Calculated properties

* tetragonal Zr<sub>4</sub>Ta<sub>2</sub>BiSb (space group P4/mmm), 1/1 superlattice: PET-MAD-S 1.6 (machine-learned potential) elastic constant C44 47.86 GPa, Poisson's ratio (Hill average) 0.303, longitudinal speed of sound in a polycrystal 4.110 km/s, transverse speed of sound in a polycrystal 2.187 km/s, elastic Debye temperature 260.9 K
* NiO (space group P42/mmc): MACE-MPA-0 (machine-learned potential) elastic constant C44 19.31 GPa, Poisson's ratio (Hill average) 0.351, longitudinal speed of sound in a polycrystal 4.580 km/s, transverse speed of sound in a polycrystal 2.192 km/s, elastic Debye temperature 330.0 K; vs expt.: NiO (Fm-3m): longitudinal speed of sound = 6.6 km/s (293 K), transverse speed of sound = 3.65 km/s (298 K); NiO (NaCl type, Fm-3m): Debye temperature = 578 K (from elastic constants); NiO (R-3m): Poisson's ratio = 0.28 (single crystal, 298 K, Voigt-Reuss-Hill average of measured pseudocubic elastic constants)
* hexagonal PdPtSi (space group P6<sub>3</sub>mc): OFR2 density of states within about 0.4 eV of the Fermi level 0.301 states/eV per atom
* tetragonal PdRhAl<sub>4</sub> (space group P4/nmm), 2/2 superlattice: r2SCAN computed band gap 0.00 eV